Computed values

At the r2SCAN level, a neutral vacant copper site in PdCuAl2 in P4/mmm, no. 123 (32-atom supercell, referenced to the pure elements) shows an energy of formation of 0.49 eV.

At the MACE-MPA-0 (machine-learned potential) level, K4InGa3S8 in P1, no. 1 shows a volume per atom of 27.3 Å³/atom.

At the MS-PBEl level, CuAl2Ru2 in P4/m, no. 83 shows a ΔEf of -0.45 eV atom⁻¹.

At the HSEsol level, calcium tetraboride in Pnma, no. 62 shows a calculated bandgap energy of 0.23 eV.

According to HSE12s, the (11-20) surface of Sr2CoCuP2 in P-6m2 (7.8 Å film) has a largest single-site spin moment (m_max) of 1.965 μB.

According to r2SCAN, the (100) surface of TiMo2Ga2 in P4/mbm (16.7 Å film) has an E_surf of 2.76 J/m^2.

According to HSE06+D3, gamma′-gallium selenide in R-3m, no. 166 has a calculated smallest valence-to-conduction band gap at the same k-point of 1.764 eV. Experimentally, GaSe (phase not stated) has a smallest direct gap of 2.0 eV (single crystal, 298 K, E0 reflection peak at zone centre, same for both polarizations).

At the optB88-vdW level, Fe substituting for Pt in PtAu2 in I4/mmm (1 in 9) (remark: doubtful: it includes the strain energy of another functional's geometry) shows a substitution energy E_sub of 0.12 eV.

According to LDA, Sc2HfIn in P4/mmm, no. 123 has an electronic density of states near the Fermi level (within about 0.2 eV) of 0.973 states/eV per atom and an average vF of 3.103 10⁵ m/s.

According to r2SCAN, substitutional germanium on the arsenic site in Ag3AsSe4 in P-43m, no. 215 (1 of 4 replaced) has an electronic density of states near the Fermi level (within about 0.4 eV) of 0.432 states/eV per atom.

At the PBEsol level, AuAlTe2 in I-42d, no. 122 shows a volume per atom of 29.5 Å³/atom.

At the r2SCAN level, the (110) surface of ScPd5Zn4 in P4/mmm (6.7 Å film) shows an E_surf of 1.19 J/m^2.

According to r2SCAN+rVV10, Ni8Cu in I4/mmm has an electronic density of states near the Fermi level (within about 0.4 eV) of 1.163 states/eV per atom, a spin polarisation in the vicinity of the Fermi level of -74.71 % and a largest single-site spin moment (m_max) of 0.778 μB.

According to TM, Ba4PbAt4 in C2/m has an electron band mass of 0.42 m_e.

At the HSE06 level, Fe5Co in P2/m shows a volume per atom of 12.2 Å³/atom.

According to HSE06, substitutional antimony on the selenium site in SrCuSeF in P4/nmm, no. 129 (1 of 8 replaced) has a calculated largest eigenvalue gap in the neighborhood of the Fermi level of 1.658 eV, a calculated energy of the lowest unoccupied state relative to the highest occupied state of 0.000 eV and a largest single-site spin moment (m_max) of 0.285 μB. In the lab, SrCuSeF (P4/nmm) shows a band gap of 2.8 eV (film, UV-vis-NIR optical transmission).